1. alpha-quartz silicon(IV) oxide, +2.4% equibiaxial strain in (0001): non-SCC DFTB (tight binding) V/N 13 Å³ per atom [experiment: unstrained SiO2 (P3221): volume 12.56 Å³/atom (diffraction)]
2. cubic BaF2 [Fm-3m], -3% biaxial strain in the (111) plane: WC V/N 19 Å³ per atom [experiment: unstrained BaF2 (Fm-3m): volume 19.86 Å³/atom (diffraction)]
3. Y<sub>2</sub>C (yttrium hypocarbide) [R-3m, No. 166], +3% strain applied along the [0001] axis: PBEsol V/N 23 Å³ per atom [experiment: unstrained Y2C (R-3m): volume 22.71 Å³/atom (diffraction)]
4. nickeline (nickel monoarsenide) [P6<sub>3</sub>/mmc, No. 194], -1% equibiaxial strain in (11-20): PET-OMat-S (machine-learned potential) V/N 14 Å³ per atom [experiment: unstrained NiAs (P63/mmc): volume 14.07 Å³/atom (diffraction)]